Simulation summary

Within PBEsol, the cesium strontium mercury chloride Cs2SrHgCl6 [Fm-3m] is found to have a G_Hill of 8.78 GPa, a VRH Young's modulus of 23.85 GPa, an elastic tensor component C11 of 46.53 GPa, an elastic tensor component C12 of 18.66 GPa and an elastic tensor component C44 of 6.39 GPa.

Within rMS-RPBEl, Y3ScC2Te2 [P3m1] (remark: doubtful: it includes the strain energy of another functional's geometry) is found to have a ΔEf of -0.95 eV per atom.

antiperovskite La3AlC was studied in SCAN, where its average volume per atom equals 28.2 Å³ per atom.

Within TPSS, MgZrNi2 [P4/mmm] is found to have a density of states N(E) averaged over approximately EF ± 0.2 eV of 0.671 states/eV per atom and a mean Fermi velocity ⟨vF⟩ of 4.598 10⁵ m/s.

Within vdW-DF-cx, infinite-layer SrCuO2 ([110]–[001] shear strain: +6.75%) is found to have a density of states N(E) averaged over approximately EF ± 0.2 eV of 0.186 states/eV per atom, a mean Fermi velocity ⟨vF⟩ of 6.562 10⁵ m/s, a ΔE vs. the undeformed cell of 11.27 meV atom⁻¹ and a shear stress of 4.043 GPa.

Within r2SCAN, the tungsten vanadium silicide WVSi4 [P4/nmm] is found to have a computed VBM–CBM gap of 0.00 eV.

PbTiO3 (lead titanium oxide) [P2_1/m] ((100) in-plane biaxial strain of +3%) was studied in r2SCAN (remark: without LO-TO splitting), where its maximum zone-center phonon frequency (no LO-TO splitting) equals 802 cm^-1. In experiments on unstrained PbTiO3 (tetragonal perovskite, P4mm), the highest zone-centre phonon is 626.8 cm⁻¹ (ceramic, 300 K, unpolarised Raman).

HfSc3Co2 intermetallic [Fmm2] was studied in HSEsol, where its computed VBM–CBM gap equals 0.00 eV.

Within MS2, AlSe (aluminium monoselenide) [P6_3/mmc] (remark: doubtful: it includes the strain energy of another functional's geometry) is found to have a ΔEf of -0.40 eV per atom.

FeB-type titanium monosilicide ((001) in-plane biaxial strain of -0.5%) was studied in HSE06, where its computed VBM–CBM gap equals 0.00 eV. Measurements on unstrained TiSi (Pnma) find a band gap of 0 eV (metallic, no gap).

the lithium barium zirconium sulfide Li2Ba2ZrS5 [C2/m] was studied in LDA, where its computed VBM–CBM gap equals 0.89 eV.

Within PBEsol, the calcium magnesium sulfide Ca4MgS5 [Immm] is found to have a bulk modulus B of 64 GPa.

Within PET-OMat-S (machine-learned potential), Zr4CN3 [P-3m1] is found to have a lowest optical-branch frequency at the BZ center (negative for an imaginary mode) of 108.8 cm^-1.

Within PBEsol, Pb3SnO [Pm-3m] is found to have a bulk modulus B of 62 GPa.

the potassium cobalt phosphide KCo2P2 [I4/mmm] was studied in PBEsol, where its lowest optical-branch frequency at the BZ center (negative for an imaginary mode) equals 117.4 cm^-1.

Within PBEsol, the magnesium manganese oxide MgMn2O3 [C2/m] is found to have an average volume per atom of 10.1 Å³ per atom.